Calculated properties

zinc-blende Si₀.₅Ge₀.₅, at p = 6 GPa / GFN1-xTB (tight binding) (remark: without LO-TO splitting) / highest zone-center phonon 375 cm-1 [experiment: Si0.5Ge0.5 (diamond-type random alloy, Fd-3m): highest zone-centre phonon 490 cm⁻¹ (film, 300 K, Raman scattering)]